Crystal; Space group; Method; Remark; Result; measured
TiTaCSi; R3m, rhombohedral; DFT-PBEsol; -; "density of states within about 0.2 eV of the Fermi level 0.588 states/eV per atom; mean Fermi velocity 4.352 10⁵ m/s"; -
Zr2CN; R-3m, rhombohedral; DFT-PBEsol; -; formation energy -1.47 eV/atom; -
SrRuO3; Imma, orthorhombic; DFT-PBE; -; "density of states within about 0.2 eV of the Fermi level 0.390 states/eV per atom; spin polarisation near the Fermi level -52.37 %; energy relative to the Cmcm structure -39.26 meV/atom"; -
Sr2NiTeO6; P4/mcc; DFT-r2SCAN; not the ground state; calculated band gap 0.00 eV; Sr2NiTeO6 (C2/m): band gap 3.71 eV (powder, 298 K, diffuse reflectance)